DFT results

Within B3LYP, CaCdPF (P4/nmm) is found to have a theoretical smallest direct gap of 2.459 eV. In3O6Sc (R3, no. 146) was studied in PBE0, where its theoretical smallest direct gap equals 4.326 eV. Within GW (G0W0 from PBEsol), ordered In0.5Al0.5P0.5As0.5 (Pmm2, no. 25) (-4.5% biaxial strain in the (001) plane) is found to have a theoretical smallest direct gap of 1.819 eV. Sn3N4 (tin nitride) (I-43d, no. 220) was studied in B3LYP, where its theoretical smallest direct gap equals 1.464 eV. When Sn3N4 (γ, spinel, Fd-3m) is measured, the band gap is 1.6 eV (direct, approximate). Within HSE06, trigonal selenium is found to have a theoretical smallest direct gap of 1.179 eV. When it is measured, the smallest direct gap is 1.95 eV (at an unstated temperature). Cd2ZnS3 (I-4m2) (+3% uniaxial strain along [100], other dimensions held) was studied in PBEsol, where its theoretical smallest direct gap equals 1.092 eV. gamma-gallium selenide (+1% biaxial strain in the (0001) plane) was studied in HSE06@PBE, where its theoretical smallest direct gap equals 1.407 eV. Measurements on unstrained GaSe (R3m) find a band gap of 2.0 eV. A 2D sheet of BiInSe2Te was studied in WC, where its theoretical smallest direct gap equals 1.094 eV.